Simulation summary

| crystal | symmetry | system | theory | remark | result | experiment |
|---|---|---|---|---|---|---|
| NbMoCr3C2 | Cm | - | hybrid DFT (HSE06) | - | average volume per atom 10.5 A^3/atom | - |
| molybdenum iron boride (MoFe<sub>2</sub>B<sub>4</sub>) | Immm | +1% (001) biaxial strain | DFT (r2SCAN) | - | net spin moment 0.37 μB per atom | - |
| Ca2 Cl1 Cr1 O3 | P4/nmm | - | HSE06+D3(BJ) | - | calculated bandgap energy 3.76 eV | - |
| intermetallic Fe<sub>6</sub>PtPd | C2/m | C2/m atomic arrangement | PBEsol+DMFT | - | highest long-lived on-site d-electron moment in the paramagnetic (PM) phase 2.113 μ_B; largest instantaneous d-shell moment m<sub>inst</sub> 2.549 μ_B | - |
| HgZnO2 | R-3m | -2.4% biaxial strain in the (10-10) plane | SevenNet-0 (machine-learned potential) | doubtful: a label or description may not fit the structure that was computed | strain energy per atom 11.47 meV/atom; mean in-plane stress σ<sub>∥</sub> (positive = tensile) -3.551 GPa | - |
| Hf1 S2 Se4 Ta2 | P3m1 | at a pressure of 1 GPa | r2SCAN+D3(BJ) | - | average volume per atom 22.1 A^3/atom | - |
| tungsten molybdenum oxide (WMoO<sub>5</sub>) | Pmma | - | DFT (PBEsol) | - | frequency of the lowest Γ-point optical mode (negative values denote imaginary frequencies) -332.4 cm-1 | - |
| N1 O2 Sr1 Ta1 | Ima2 | -1.5% (001) biaxial strain | DFT (r2SCAN) | - | average volume per atom 12.9 A^3/atom | - |
| Co2 Ge1 Ir1 Si2 | Amm2 | - | DFT (LDA) | - | net spin moment 0.00 μB per atom | - |
| strontium thioindate (SrIn<sub>2</sub>S<sub>4</sub>) | I422 | - | DFT (r2SCAN) | - | Debye temperature from elastic constants 244.5 K | - |
| B3 In1 N2 P2 | Pmm2 | +1.5% (010) biaxial strain | hybrid DFT (HSE06) | - | calculated bandgap energy 0.58 eV | - |
| intermetallic Cu<sub>3</sub>NiAl<sub>6</sub> | Amm2 | - | DFT (PBEsol) | - | ΔH<sub>f</sub> -0.21 eV/atom | - |
| intermetallic In<sub>6</sub>GaBi | P4/mmm | +1.5% (100) biaxial strain | DFT (r2SCAN) | - | c-axis lattice parameter 9.064 Å; density 7.559 g/cm3; mean nearest-neighbor separation 3.241 Å; d<sub>min</sub>(Ga–first shell) 3.183 Å; longest Ga–neighbour distance in the first coordination sphere 3.425 Å; out-of-plane strain ε<sub>⊥</sub> for the (100) orientation -1.853 % | - |
| magnesium tin lead selenide (MgSn<sub>3</sub>PbSe<sub>5</sub>) | Cm | uniaxial ε_[001] = +1%, ε<sub>⊥</sub> = 0 | optPBE-vdW | - | calculated min. direct gap 0.621 eV | - |
| Ga4 In2 S5 Se1 | Cm | shear strain of +5.4% between the [010] and [100] directions | r2SCAN+D3(BJ) | - | directional harmonic mean hole mass ⟨1/m<sub>h</sub>*⟩⁻¹ 0.398 m₀; strain energy per atom 3.667 meV/atom; τ 0.913 GPa | - |
| intermetallic Hf<sub>2</sub>Ni<sub>2</sub>Zn<sub>3</sub> | C2/m | - | vdW-DF-cx | - | density of states N(E) averaged over approximately E<sub>F</sub> ± 0.2 eV 0.555 states/eV per atom | - |
| Al1 B5 N6 | P3m1 | - | PET-OMat-S (machine-learned potential) | - | average volume per atom 6.7 A^3/atom | - |
| intermetallic TiIrCoPt | F-43m | - | DFT (r2SCAN) | - | ΔH<sub>f</sub> -0.33 eV/atom | - |
| intermetallic Pt<sub>6</sub>FeIr | P-3m1 | - | DFT (PBEsol) | - | average volume per atom 14.6 A^3/atom | - |
| zirconium rhodium phosphide (ZrRhP) | Pnma | - | DFT (PBEsol) | - | density of states N(E) averaged over approximately E<sub>F</sub> ± 0.4 eV 0.268 states/eV per atom | - |
| AgH<sub>4</sub>C<sub>2</sub>N<sub>3</sub>Se<sub>2</sub> | P2<sub>1</sub>/c | - | rVV10 | - | directional harmonic mean hole mass ⟨1/m<sub>h</sub>*⟩⁻¹ 1.084 m₀ | - |
| PbVO3 | P4/mmm | - | DFT (r2SCAN) | - | average volume per atom 11.5 A^3/atom | PbVO3 (P4mm): volume = 13.53 Å³/atom (300 K, diffraction) |
| Ba8Cd3Cu3Zn2 | P1 | - | SevenNet-l3i5 (machine-learned potential) | doubtful: it relaxed to a cell whose proportions differ from the given one's by over 8% | ΔH<sub>f</sub> -0.19 eV/atom | - |
| strontium bismuth fluoride (SrBiF<sub>5</sub>) | Immm | - | DFT (r2SCAN) | - | calculated bandgap energy 4.33 eV | - |